Within DFT (r2SCAN), orthorhombic InGa3As4 [Amm2] is found to have a theoretical band gap of 0.6 eV. In experiments on In0.25Ga0.75As (alloy, F-43m), the band gap is 1.18 eV (film, strained on GaAs, optical measurement).
tetragonal La2Pd2O5 [P4_2/m] (+3% shear strain between [001] and [110]) was studied in hybrid DFT (HSE06), where its theoretical band gap equals 2.9 eV.
Within DD-r2SCANH, alpha-aluminium fluoride [R-3c] is found to have a theoretical band gap of 14.7 eV. In experiments on it, the band gap is 11.0 eV (approximate value).
rhombohedral HgZn3S3Te [R3m] (-1.6% uniaxial strain along [1-100]) was studied in rev-vdW-DF2, where its theoretical band gap equals 0.0 eV.
zinc-blende ZnSe [F-43m] (+3% uniaxial strain along [001]) was studied in DFT (LDA), where its theoretical band gap equals 1.2 eV. In the lab, ZnSe (F-43m) shows a band gap of 2.7 eV (p-type).
orthorhombic TiMnAu4 [Cmmm] was studied in LDA (VWN), where its theoretical band gap equals 0.0 eV.
tetragonal FeAlGe [P4/nmm] (+6.75% shear strain between [110] and [001]) was studied in DFT-PBEsol, where its theoretical band gap equals 0.0 eV.
Ga2AlBN4 [P-42m] (+0.75% biaxial strain in the (001) plane) was studied in hybrid DFT (HSE06), where its theoretical band gap equals 4.2 eV.
Within DFT (r2SCAN), tetragonal InGaSbP [P4/nmm] is found to have a theoretical band gap of 0.0 eV.
Ra2YMoO6 [Fm-3m] (-0.75% biaxial strain in the (001) plane) was studied in DFT-PBEsol, where its theoretical band gap equals 0.0 eV.
Within BLYP, monoclinic Sb2SO6 [C2/c] (-1.5% biaxial strain in the (010) plane) is found to have a theoretical band gap of 3.3 eV.
Within HSE12s, orthorhombic La3Cu2 [Fmmm] is found to have a theoretical band gap of 0.0 eV.
Within GW (G₀W₀@r2SCAN), cubic MgTiRhAl [F-43m] is found to have a theoretical band gap of 1.2 eV.
tetragonal beryllium telluride [P4_2/mnm] was studied in hybrid DFT (HSE06), where its theoretical band gap equals 2.7 eV. Experiment gives BeTe (F-43m) a band gap of 2.8 eV (indirect).
Within AM05, tetragonal BaCa5Ga2O2 [I4/mmm] is found to have a theoretical band gap of 0.0 eV.
trigonal Ta2Nb3VC6 [P3m1] was studied in HSEsol, where its theoretical band gap equals 0.0 eV.
rhombohedral B3Al2P2Sb3 [R3m] was studied in hybrid DFT (HSE06), where its theoretical band gap equals 1.1 eV.
monoclinic Zn3CdSeS2Te [Cm] was studied in DFT-PBEsol, where its theoretical band gap equals 0.7 eV.
Hf3CN2 [P-3m1] was studied in hybrid DFT (HSE06), where its theoretical band gap equals 0.0 eV.
Within DFT (LDA), Sr2ZnO2Cl2 [I4/mmm] is found to have a theoretical band gap of 1.6 eV. Measurements on Sr2ZnO2Cl2 (I4/mmm) find a band gap of 3.66 eV (powder, 295 K, diffuse reflectance).
triclinic AgGaCl3Br [P1] (+2% uniaxial strain along [100]) was studied in hybrid DFT (HSE06), where its theoretical band gap equals 4.7 eV.
hexagonal zinc nitride [P6_3/mmc] was studied in PBEsol+D3(BJ), where its theoretical band gap equals 0.0 eV. As measured, Zn3N2 (cubic anti-bixbyite, Ia-3) has an optical gap of 1.31 eV (film, optical transmittance and reflectance).
1T-titanium diselenide [P-3m1] (+3.6% uniaxial strain along [11-20], other dimensions held) was studied in DFT (LDA), where its theoretical band gap equals 0.0 eV. When unstrained TiSe2 (1T, normal state (1x1x1), P-3m1) is measured, the band gap is 0.08 eV (300 K, ARPES).
monoclinic Al3InSnO8 [Cm] was studied in hybrid DFT (HSE06), where its theoretical band gap equals 4.7 eV.